First-principles data

We ran PBEsol+D3(BJ) on the (11-20) LiNbO3-type magnesium metasilicate surface (7.3-Å-thick slab) (remark: doubtful: it includes the strain energy of another functional's geometry) and found that its specific surface energy is 2.02 J m-2.
When the (11-20) surface of Y2C electride (R-3m) (7.2 Å film) is calculated with PBE, the work function is 2.78 eV. Experimentally, Y2C (R-3m) has a work function of 2.9 eV (polycrystal, photoelectron spectroscopy).